rev-vdW-DF2 run on MgPbO2 (P4mm), sheet, 2 layers finished: calculated electronic band gap = 1.56 eV
PBEsol run on CN₂Ta₂W (#38), (010) facet, 5.8 Å film finished: calculated electronic band gap = 0.00 eV
rSCAN run on Al₂As₃Ga₄P₃ (#8) finished: calculated electronic band gap = 1.53 eV
revTPSS run on α-tin monoselenide (#62), isolated sheet, 4 layers finished: calculated electronic band gap = 0.74 eV; vs observed: SnSe (alpha phase, Pnma): band gap = 1.4 eV (few layers, film, 6 layers, 4.2 K, scanning tunneling spectroscopy)
LDA run on nickel(II) bromide (NiBr₂) (#166) finished: calculated electronic band gap = 0.22 eV; vs observed: band gap = 3.5 eV (single crystal, 100 K, photoconductivity)
SCAN run on AlAs₂Ga₂P (#156), (112̄0) facet, 7.9 Å film finished: calculated electronic band gap = 1.33 eV
PBEsol run on SSeZn₂ (#186), (101̄0) facet, 6.7 Å film finished: calculated electronic band gap = 1.74 eV
BLYP run on rocksalt scandium nitride (#225), (001) facet, 9.0 Å film finished: calculated electronic band gap = 0.25 eV; vs observed: bulk ScN (Fm-3m): band gap = 0.9 eV
r²SCAN run on MoO₆W (#26), isolated sheet, 2 layers finished: calculated electronic band gap = 1.00 eV
HSE06 run on AgO, (101) film, about 8 Å thick, with Se for the outermost O finished: calculated electronic band gap = 0.00 eV
PBE run on C₃NbTa₂ (#69) finished: calculated electronic band gap = 0.00 eV
AM05 run on CGe₄Sn (#8) finished: calculated electronic band gap = 0.00 eV
r²SCAN run on zincblende gallium antimonide (#216) finished: calculated electronic band gap = 0.41 eV; vs observed: band gap = 0.67 eV (zincblende, 300 K)
HSE06@PBE run on SeSn₂Te (#166), (112̄0) facet, 8.7 Å film finished: calculated electronic band gap = 1.10 eV
HSE06@PBE run on AlAs₂Ga₃Sb₂ (#6) finished: calculated electronic band gap = 0.96 eV
PBE run on BaO₆SrZr₂ (#31) finished: calculated electronic band gap = 3.52 eV